Simulation summary

Formula & Symmetry & System & Functional & Volume [Å³/atom] & expt. \\
\hline
graphite (C) & P6_3/mmc & -1% biaxial strain in the (0001) plane & optB88-vdW & 8.5 & unstrained C (P63/mmc): volume = 8.82 Å³/atom (diffraction) \\
Zn2STe & P3m1 & - & DFT-PBEsol & 23.4 & - \\
ordered Hg0.5Zn0.5S0.75Se0.25 & P3m1 & - & Stillinger-Weber (force field) & 23.3 & - \\
ordered Mg0.5Cd0.5S0.5Se0.5 & P3m1 & - & PET-OMAD-S (machine-learned potential) & 25.3 & - \\
Lu2ScZn9 & P-3m1 & - & PET-OMAD-S (machine-learned potential) & 17.1 & - \\
Na4P3Br3 & Imm2 & - & DFT-PBE & 39.5 & - \\
Na2F & P-3m1 & - & PET-MAD-S 1.6 (machine-learned potential) & 19.8 & - \\
YNbO4 & I-4m2 & +2.4% biaxial strain in the (100) plane & DFT-PBEsol & 15.0 & unstrained YNbO4 (C2/c): volume = 12.22 Å³/atom (diffraction) \\
cubic LaAlO3 & Pm-3m & +3% uniaxial strain along [110] & r²SCAN+D3(BJ) & 11.0 & unstrained LaAlO3 (Pm-3m): volume = 11.11 Å³/atom (diffraction) \\
La2RuAlO6 & R-3 & -1% uniaxial strain along [0001] & DFT-PBE & 11.9 & - \\
LiInC12 & P6/mmm & - & GFN1-xTB (tight binding) & 10.9 & - \\
HgCl & Pm-3m & - & PBEsol+D3(BJ) & 21.3 & HgCl (I4/mmm): volume = 27.35 Å³/atom (diffraction) \\
AuAlPBr & R3m & - & PBE+D3(BJ) & 20.1 & - \\
Mo & - & - & DFT (r2SCAN) & 15.6 & volume = 15.58 Å³/atom (diffraction) \\
Fe2S3 & R-3c & - & DFT-PBE & 13.8 & - \\
InAl3O6 & Cm & +1% biaxial strain in the (001) plane & DFT-PBE & 11.0 & - \\